First-principles data

[HSE06@PBE] orthorhombic tridymite (SiO2) in C2221: calculated minimum direct band gap = 7.448 eV [experiment: SiO2 (P42/mnm): optical gap 8.75 eV (single crystal, 290 K, optical absorption threshold)]
[LDA] zinc-blende InSb (110) surface, d_slab = 9.1 Å: calculated minimum direct band gap = 0.790 eV [experiment: bulk InSb (ZnS type, F-43m): band gap 0.17 eV (298 K)]
[HSEsol] GeBiSbTe4 in R3m: calculated minimum direct band gap = 0.626 eV [experiment: GeBiSbTe4 (trigonal, R-3m): band gap 0.2 eV]
[HSE06@PBE] Ga3As2Sb (010) surface in Cc, d_slab = 3.6 Å: calculated minimum direct band gap = 2.377 eV
[SCAN] NaLaO2 (11-20) surface in R-3m, d_slab = 7.2 Å: calculated minimum direct band gap = 2.980 eV
[HSE06@PBE] SnHfO3 in R-3, sheet, 2 layers: calculated minimum direct band gap = 4.428 eV
[HSE06] ordered In0.5Al0.5P (100) surface in Pmn21, d_slab = 8.0 Å: calculated minimum direct band gap = 2.806 eV [experiment: In0.5Al0.5P (alloy, F-43m): smallest direct gap 2.69 eV (film, 5 K)]
[HSE06@PBE] B1 YN: calculated minimum direct band gap = 1.704 eV [experiment: smallest direct gap 1.45 eV (powder, optical absorption edge)]
[HSE06@PBE] HfGeO4 (001) surface in I41/a, d_slab = 5.3 Å: calculated minimum direct band gap = 5.266 eV
[HSE06] TiO2-II (001) surface, d_slab = 12.2 Å: calculated minimum direct band gap = 3.941 eV [experiment: bulk TiO2 (anatase, I41/amd): smallest direct gap 3.98 eV (experiment quoted from earlier work)]
[PBEsol] BiSb3SeTe5 (010) surface in Cm, d_slab = 8.5 Å: calculated minimum direct band gap = 0.871 eV
[HSE06] Mg2ZnO3 (11-20) surface in P-3m1, d_slab = 9.0 Å: calculated minimum direct band gap = 2.946 eV
[r²SCAN] ordered Sn0.5Si0.5O2 (010) surface in Cmmm, d_slab = 15.9 Å: calculated minimum direct band gap = 2.305 eV
[LDA] InTe in P63/mmc, ultrathin sheet, 2-layer: calculated minimum direct band gap = 0.943 eV [experiment: InTe (P63/mmc): band gap 2.1 eV (film, 1 layer, scanning tunnelling spectroscopy)]
[PBE+D3(BJ)] wurtzite ZnTe in P63mc: calculated minimum direct band gap = 1.573 eV [experiment: ZnTe (P63mc): band gap 2.3 eV (nanostructure, micro-photoluminescence of single nanowires at room temperature)]
[HSE06@PBE] Zr2Rh2BiSb in R3m, (11-20) surface, 9.0 Å film: calculated minimum direct band gap = 0.506 eV